DFT results

With PET-OMat-S+D3(BJ) (machine-learned potential), we obtain for GaAuGeSe4 (I-4) an E_form of -0.3 eV atom⁻¹.
Calculations on zinc-blende GaAs (F-43m) with GFN1-xTB (tight binding) yield a GH of 29.24 GPa, an aggregate Young's modulus Y (VRH) of 74.70 GPa, a c11 of 83.58 GPa, a c12 of 42.12 GPa, a c44 of 36.81 GPa and a VRH Poisson's ratio of 0.278. Experimentally, it has a shear modulus of 46.6 GPa, a Young's modulus of 120.4 GPa (zincblende, isotropic polycrystal average), a C11 of 118.8 GPa (single crystal, 293 K, ultrasonic), a C12 of 53.8 GPa (zinc blende, 300 K), a C44 of 59.4 GPa (zinc blende, 300 K) and a Poisson's ratio of 0.244 (isotropic average of measured elastic constants).
With PET-OMat-S (machine-learned potential), we obtain for Ga2In3Pt3 (Pmm2) a lowest zone-center optical phonon frequency (negative if imaginary) of -46.83 cm-1.
With revTPSS, we obtain for KH2N (I-4) (at 2 GPa) a calculated electronic band gap of 2.3 eV.